DFT results

Compound & Space group & experimental value & Theory & Remark & Volume [Å³/atom] \\
\hline
Ba₂PtPdGa₆ & R3̄m, no. 166 & - & r²SCAN & - & 22.4 \\
WMo2STe3Se2 & Cm & - & r²SCAN+rVV10 & - & 23.3 \\
Sn2Si3C2Ge3 & I-4m2 & - & GGA-PBEsol & - & 18.6 \\
Cr₃Pt₅ & Cmmm, no. 65 & - & PET-OMat-S (machine-learned potential) & - & 14.8 \\
BaSbAsP & C2, no. 5 & - & r²SCAN & - & 29.2 \\
Y₄N₂STe₂ & C2/m, no. 12 & - & r²SCAN & - & 24.3 \\
Fr₂NbBr₆ & Fm3̄m, no. 225 & - & GGA-PBEsol & - & 34.7 \\
Pd₂Mn₂PtNi₂ & Amm2, no. 38 & - & GGA-PBEsol & not the ground state & 13.2 \\
LaCuP & Cmcm & - & GGA-PBEsol & - & 19.3 \\
Sr₂CaV₂O₈ & Cm, no. 8 & - & PET-OMat-S (machine-learned potential) & - & 14.4 \\
K2CdSnS4 & I-42m & - & SevenNet-l3i5 (machine-learned potential) & - & 26.8 \\
TaNi2Si2 & Fmmm & - & HSE06 & - & 12.6 \\
Zr₄CoNi₃Si₄ & Pm, no. 6 & - & r²SCAN & - & 14.8 \\
c-boron arsenide & - & volume = 13.63 Å³/atom (diffraction) & GFN1-xTB (tight binding) & - & 13.1 \\
Au₂Sn₃ & P6₃/mmc, no. 194 & - & GGA-PBEsol & - & 23.9 \\
CsAu₃Se₂ & C2/m, no. 12 & CsAu3Se2 (P-3m1): volume = 29.64 Å³/atom (diffraction) & PET-MAD-S 1.6 (machine-learned potential) & - & 30.5 \\